Simulation summary

| compound | space group | method | result | experimental value |
|---|---|---|---|---|
| BaMgSr₂ | #139 | r²SCAN | field gradient Vzz (Ba) 0.12 ×10²¹ V/m²; field gradient's asymmetry (Ba) 0.00; quadrupole coupling size (Ba) 0.668 MHz; highest NQR line (Ba) 0.334 MHz; field gradient Vzz (Mg) 0.26 ×10²¹ V/m²; field gradient's asymmetry (Mg) 0.00 | - |
| MgO₄W | #141 | HSE | calculated band gap 6.07 eV | MgO4W (P2/c): band gap 4.95 eV (77 K, excitation threshold of thermally stimulated luminescence) |
| C₈H₁₈N₄O₆ | #14 | r2SCAN+rVV10 | energy above hull 127 meV/atom; cohesive energy 4.41 eV/atom; density 1.51 g/cm³ | - |
| Pt₁₉Sr₅ | #166 | r²SCAN | volume 19.0 Å³/atom | - |